Calculations on the (11-20) surface of CoNiSi4 (space group R-3m) (7.5 Å film) with GGA-PBEsol yield a work function of 5.0 eV.

With PET-MAD-S 1.6 (machine-learned potential), we obtain for V3B4(100) surface (space group Immm, No. 71) (5.9 Å thick film) an E_surf of 4.1 J m-2.

With GGA-PBE, we obtain for a neutral As vacancy (site 4 of 6) in In2Al5PAs6 (space group P1, No. 1) (simulation box of 28 atoms) (remark: doubtful) a total spin moment per cell of 0.335 μB and a largest local magnetic moment (spin contribution) of 0.022 μB.

With GGA-PBEsol, we obtain for a neutral Ru vacancy in ordered RuGa0.5Al0.5 (space group P4/mmm, No. 123) (simulation box of 32 atoms) a D(E) averaged from about 0.4 eV below to about 0.4 eV above EF of 0.733 states/eV per atom.

Calculations on FeMoSi2 (space group P21) with PET-OMat-S (machine-learned potential) yield a V/N of 13 Å³/atom.

Calculations on a (001) surface slab of ZrSi2 (roughly 9 Å in thickness, outermost Zr sites occupied by Hf) with GGA-PBEsol yield a work function of 4.4 eV.

Measurements on InN (P63mc) find a formation enthalpy of -4.8 kcal/mol (298 K). Calculations on rocksalt InN (space group Fm-3m, No. 225) with GGA-PBE (remark: doubtful: it includes the strain energy of another functional's geometry) yield an enthalpy of formation of 0.3 eV atom⁻¹.

With GGA-PBEsol, we obtain for CoNiGeSi (space group P2_1, No. 4) (remark: doubtful: it includes the strain energy of another functional's geometry) an enthalpy of formation of -0.4 eV atom⁻¹.

With GGA-PBE, we obtain for Ca replacing La in rocksalt LaAs (3.7% Ca-doped) a D(E) averaged from about 0.4 eV below to about 0.4 eV above EF of 0.191 states/eV per atom.

With GGA-PBE, we obtain for K6Cl5Br(110) surface (space group P2/m, No. 10) (3.9 Å thick film) an ionization potential of 5.5 eV.

With GGA-PBEsol, we obtain for Ni substituting for Cu in delafossite LaCuO2 (space group R-3m) (1 in 8) a cell parameter a of 3.824 Å, a c of 16.74 Å, an average distance from the dopant site to its 2 nearest neighbors of 1.760 Å and a lattice volume change on a per-atom basis of -0.102 %.

In the lab, LiF (Fm-3m) shows a band gap of 13.6 eV (direct). Calculations on LiF (space group Fm-3m) with PBE+D3(BJ) yield a theoretical maximum gap around the Fermi energy of 9.038 eV and a theoretical energy of the lowest unoccupied state relative to the highest occupied state of 9.038 eV.

Calculations on Ag2CuAl2 (space group Immm, No. 71) with GGA-PBE yield an elastic Debye temperature θD of 312.4 K.

Calculations on a substitutional Mo impurity in bcc Fe (space group Im-3m, No. 229) (1 in every 32 substituted) with GGA-PBEsol (remark: doubtful) yield a substitution energy E_sub of 0.1 eV.

Calculations on Cl substituting for O in tetragonal BaO2 (space group I4/mmm) (25% Cl) with GGA-PBE yield a total spin moment per cell of 1 μB and a largest local magnetic moment (spin contribution) of 0.521 μB.

As measured, SiO2 (amorphous) has an electron affinity of 0.9 eV (300 K, approximate). With GGA-PBE, we obtain for the (110) surface of SiO2 (space group I-4) (18.8 Å film) an EA of 4.4 eV.

With r²SCAN, we obtain for VMoN2(10-10) surface (space group P-3m1, No. 164) (7.2 Å thick film) an E_surf of 2.3 J m-2.

Calculations on neutral antisite Li on the Ga sublattice in LiMg2Ga (space group Fm-3m, No. 225) (simulation box of 32 atoms) with LDA yield a D(E) averaged from about 0.4 eV below to about 0.4 eV above EF of 0.234 states/eV per atom.

With PET-OMAD-S (machine-learned potential), we obtain for Zr3Ta2C5 (space group R-3m) an enthalpy of formation of -0.9 eV atom⁻¹.

In experiments on ZrO2 (P21/c), a = 5.148, b = 5.203, c = 5.316 Å (on the paper's own axes) and the density is 5.68 g/cm³ (α, monoclinic, 293 K). With GGA-PBEsol, we obtain for monoclinic ZrO2 a cell parameter a of 5.128 Å, a unit-cell edge length b of 5.212 Å, a c of 5.295 Å, a ρ_calc of 5.866 g cm⁻³, a mean nearest-neighbour distance of 2.082 Å and a β angle of the conventional unit cell of 99.61 °.

With revPBE, we obtain for the (010) surface of Ga3As2Sb (space group Imm2) (18.5 Å film) (remark: doubtful: it includes the strain energy of another functional's geometry) an E_surf of 0.5 J m-2.

With GGA-PBEsol, we obtain for MnP-type NiSi(001) surface (space group Pnma, No. 62) (8.3 Å thick film) a D(E) averaged from about 0.2 eV below to about 0.2 eV above EF of 0.433 states/eV per atom.

In the lab, LiInO2 (I41/amd) shows an optical gap of 4.0 eV (from a Tauc plot, at an unstated temperature, by diffuse reflectance, on a powder). With GGA-PBE, we obtain for LiInO2 (space group R-3m) a theoretical maximum gap around the Fermi energy of 2.404 eV and a theoretical energy of the lowest unoccupied state relative to the highest occupied state of 2.404 eV.

Calculations on Bi replacing As (next to 1 Al and 3 Ga) in Ga2AlAs3 (space group Cm, No. 8) (1-in-15 doping, with -1% equibiaxial strain parallel to (001)) with PBE0 yield a theoretical maximum gap around the Fermi energy of 2.507 eV and a theoretical energy of the lowest unoccupied state relative to the highest occupied state of 2.507 eV.

Experiment gives bulk SnSe (orthorhombic layered (GeS type), Pnma) a band gap of 0.8 eV (single crystal, 300 K, optical reflectance). Calculations on rocksalt SnSe(001) surface (space group Fm-3m, No. 225) (17.8 Å thick film) with HSE yield a theoretical bandgap of 0.4 eV.

With SevenNet-l3i5 (machine-learned potential), we obtain for Cu replacing Ni in FePt2Ni (space group P4/mmm, No. 123) (1 in every 8 substituted) (remark: not the ground state) a substitution energy E_sub of 0.1 eV.

As measured, In (I4/mmm) has a work function of 4.12 eV. Calculations on In(10-11) surface (space group R-3m, No. 166) (8.6 Å thick film) with WC yield a work function of 4.0 eV.

Measurements on TiO2 (anatase, I41/amd) find an ionisation energy of 7.3 eV (valence band maximum relative to vacuum). With optB88-vdW, we obtain for a (100) slab of TiO2 (anatase) (5.7 Å thick film) an ionization potential of 7.2 eV.

Experimentally, bulk AlN (zincblende, F-43m) has a band gap of 5.4 eV (298 K). Calculations on AlN(110) surface (space group F-43m, No. 216) (6.2 Å thick film) with HSE06@PBE yield a theoretical bandgap of 3.8 eV.

With r²SCAN, we obtain for a neutral N interstitial in Pt8Ge3Si5 (space group Pm) (32-atom cell, from the pure elements) an E_f of 2.1 eV.

With HSE06@PBE, we obtain for ordered W0.5Mo0.5O3 (space group Pm, No. 6) a theoretical direct band gap of 3.902 eV.

Calculations on a (11-20) film of AlCu (about 10 Å thick, with In for the outermost Al) with GGA-PBEsol yield a mean nearest-neighbour distance of 2.506 Å, a thickness between the outermost atoms of 9.326 Å and a nearest-neighbour distance from a substitution site to the rest of the slab of 2.675 Å.